Calculated properties

Ba2LaRuO6 (space group P-1); TASK (remark: not the ground state); maximum atom-resolved spin moment: 2.186 μ_B [lab value: ordered moment = 1.96 μB (powder, for Ru, neutron diffraction)]
Ba2TiMnSe6, (10-10) film, ~12 Å thick, outermost Se replaced by S; HISS; maximum atom-resolved spin moment: 3.647 μ_B